With r²SCAN, we obtain for Sr2Pt4InSb3 (space group P-4m2) a V_zz(Sr) of -1.18 ×10²¹ V/m², a Sr-site field-gradient asymmetry parameter of 0.63, a Sr quadrupolar coupling magnitude of 8.67 MHz, a highest Sr NQR frequency of 1.40 MHz, a V_zz(In) of -6.82 ×10²¹ V/m² and an In-site field-gradient asymmetry parameter of 0.00. With r²SCAN, we obtain for Ca2Rh3PdGe4 (space group P-4m2) a shortest Rh–Ge bond length of 2.43 Å, a shortest Pd–Ge bond length of 2.50 Å and a shortest Ca–Rh bond length of 3.21 Å. With r²SCAN, we obtain for Ba4Sr3Zn (space group P4/mmm) a magnetization of 0.009 T and a spin polarization at the Fermi level of -1 %. Calculations on Ti2FeCoSb2 (space group P-4m2) with r²SCAN yield an elastic modulus c11 of 226 GPa, an elastic modulus c12 of 88.2 GPa, an elastic modulus c13 of 75.2 GPa, an elastic modulus c33 of 232 GPa, an elastic modulus c44 of 70.2 GPa and an elastic modulus c66 of 83.3 GPa. With r2SCAN+rVV10, we obtain for SrCa2Ni (space group Cmcm) an imaginary part of the interband dielectric function at 0.5 eV of 68, an imaginary part of the interband dielectric function at 0.75 eV of 49, an imaginary part of the interband dielectric function at 1 eV of 30, an imaginary part of the interband dielectric function at 1.25 eV of 19, an imaginary part of the interband dielectric function at 1.5 eV of 17 and an imaginary part of the interband dielectric function at 2 eV of 12. Calculations on Co2(OH)3Cl (space group C2/m) with r2SCAN+U shifted to the HSE06 gap yield a static index of refraction (electronic only) of 1.73, a high-frequency relative permittivity of 2.99, a RI at 589 nm of 1.75, a birefringence in the long-wavelength limit of 0.018, a double refraction for 589 nm light of 0.019 and a reciprocal dispersive power of 46. With r²SCAN, we obtain for PmDyV2O8 (space group I-4m2) an electron density-of-states effective mass of 1.2 m₀, an effective conduction band density of states (300 K) of 3.2e+19 cm^-3, an energy difference between the first and second conduction bands of 0.64 eV, a hole effective mass m_p* of 4.3 m₀, a m*_DOS,h of 6.9 m₀ and a N_v at 300 K of 4.5e+20 cm^-3. With r²SCAN, we obtain for RhIrZn4Ge2 (space group P-6m2) an enthalpy of formation of -0.3 eV/atom. Calculations on SrNiPdAs2 (space group I-4m2) with r²SCAN yield a width of the photon-energy range with hyperbolic dispersion of 0.00 eV and an average interband ε₂ between 800 and 2500 nm of 16. Calculations on La4Bi2SbN2 (space group C2/m) with r2SCAN+rVV10 yield a compression modulus of 50 GPa. With r²SCAN, we obtain for Ti13Ir8Al9 (space group R3m) a N_3d(E_F) of Ti in states/(eV·Ti atom) of 0.078, a N_5d(E_F) of Ir in states/(eV·Ir atom) of 0.028 and a N_3p(E_F) of Al in states/(eV·Al atom) of 0.023. Calculations on K3TaS4 (space group Pnma) with r2SCAN+rVV10 yield a V_zz(Ta) of -3.63 ×10²¹ V/m², a Ta-site field-gradient asymmetry parameter of 0.75, a Ta quadrupolar coupling magnitude of 278 MHz and a highest Ta NQR frequency of 56.0 MHz. With r2SCAN+rVV10, we obtain for C4H6N2O4 (space group P-1) an electron density-of-states effective mass of 7.0 m₀, an effective conduction band density of states (300 K) of 4.7e+20 cm^-3, an energy difference between the first and second conduction bands of 0.05 eV, a hole effective mass m_p* of 4.9 m₀, a m*_DOS,h of 9.3 m₀ and a N_v at 300 K of 7.1e+20 cm^-3. With r2SCAN+rVV10, we obtain for Rb5HfS4 (space group Pmmn) a number of electrons per f.u. not assigned to any atom of 0.32. Calculations on Sr6PdAu2N (space group P2_1/c) with r²SCAN yield a DOS at the Fermi level of 0.63 per eV per atom. Calculations on rocksalt YbP with r²SCAN yield a cell volume per atom of 22 Å³/atom. Experiment gives it a volume of 21.39 Å³/atom (diffraction). Calculations on ζ-V2O5 (space group C2/m) with r²SCAN yield a cell volume per atom of 12 Å³/atom. Measurements on V2O5 (Pmmn) find a volume of 12.91 Å³/atom (diffraction). With r2SCAN+U, we obtain for Bi2CoO6 (space group P4_2/mnm) a per-atom electron population of the occupied Bi(6s) states of 1.0, an occupied Bi 6s band centre relative to E_F of -9.50 eV, a per-atom electron population of the occupied Bi(6p) states of 1.1, an occupied Bi 6p band centre relative to E_F of -4.68 eV, a per-atom electron population of the occupied Co(3d) states of 7.1 and an occupied Co 3d band centre relative to E_F of -2.56 eV. With r²SCAN, we obtain for NaCeRhH6 (space group F-43m) a DOS at the Fermi level of 0.29 per eV per atom. With r²SCAN, we obtain for Ca6Pd2Si (space group P-62m) an avg. Bader vol. (Ca) of 16.7 Å³, an avg. Bader vol. (Pd) of 48.7 Å³ and an avg. Bader vol. (Si) of 49.6 Å³. With r2SCAN with spin–orbit coupling, we obtain for Sr2InRhO5 (space group Cmc21) a valence-band spin splitting of 0.00 meV, a linear spin-splitting coefficient for holes of 0.05 eV Å and a spin-orbit-induced spin splitting in the conduction band of 0.00 meV. With r²SCAN, we obtain for BaAg2Ga5 (space group Immm) a width of the photon-energy range with hyperbolic dispersion of 0.00 eV and an average interband ε₂ between 800 and 2500 nm of 47. Calculations on Mn2(SO4)(OH)2 (space group C2/c) with r2SCAN+U yield a calculated band-gap energy of 3.8 eV. With r2SCAN+U, we obtain for Ca2CoTiO6 (space group P21/c) a Bader partial charge averaged over Ca sites of 1.60 e, a Bader partial charge averaged over Co sites of 1.72 e, a Bader partial charge averaged over Ti sites of 2.35 e and a Bader partial charge averaged over O sites of -1.21 e. With r²SCAN, we obtain for Hf3ZrSb2P2 (space group P3m1) a shortest Hf–P bond length of 2.57 Å, a shortest Zr–P bond length of 2.60 Å and a shortest Hf–Sb bond length of 2.93 Å. With r²SCAN, we obtain for MgVRhIr (space group P4mm) a volume dependence of the magnetic moment, ∂ln m/∂ln V of -0.46 and a bulk modulus of 168 GPa. With r²SCAN, we obtain for CaAu2Al2 (space group I4/mmm) an imaginary part of the interband dielectric function at 3 eV of 7.4 and an imaginary part of the interband dielectric function at 5 eV of 5.3. With r²SCAN, we obtain for V5Ir4Pd (space group P4/mmm) an unscreened plasma frequency of 5.07 eV, a v_F,rms of 3.80 ×10⁵ m/s, a product of electrical resistivity ρ and carrier mean free path λ of 7.96 ×10⁻¹⁶ Ω m², a ħω_p,min of 3.78 eV, an ω_p,max of 5.61 eV and a resistivity × MFP along the best axis of 6.45 ×10⁻¹⁶ Ω m². Calculations on ordered Hf1.5Ti1.5In (space group Pmmm) with r²SCAN yield a V_zz(In) of -1.17 ×10²¹ V/m², an In-site field-gradient asymmetry parameter of 0.28, an In quadrupolar coupling magnitude of 21.8 MHz and a highest In NQR frequency of 3.61 MHz. Calculations on CeAgOTe (space group P4/nmm) with r²SCAN yield an electron density-of-states effective mass of 4.4 m₀, an effective conduction band density of states (300 K) of 2.3e+20 cm^-3, an energy separation to the next conduction band of the same spin of 0.01 eV, a m*_DOS,h of 27 m₀, a N_v at 300 K of 3.4e+21 cm^-3 and an energy offset ΔE to the next same-spin valence band of 0.00 eV. Calculations on Au8InSi2 (space group C2/m) with r²SCAN yield a Bader partial charge averaged over Au sites of -0.35 e, a Bader partial charge averaged over In sites of 0.85 e and a Bader partial charge averaged over Si sites of 0.99 e. Calculations on SrRh6Si4 (space group P-6m2) with r²SCAN yield a N_4d(E_F) of Sr in states/(eV·Sr atom) of 0.22, a N_4d(E_F) of Rh in states/(eV·Rh atom) of 0.38 and a N_3p(E_F) of Si in states/(eV·Si atom) of 0.13.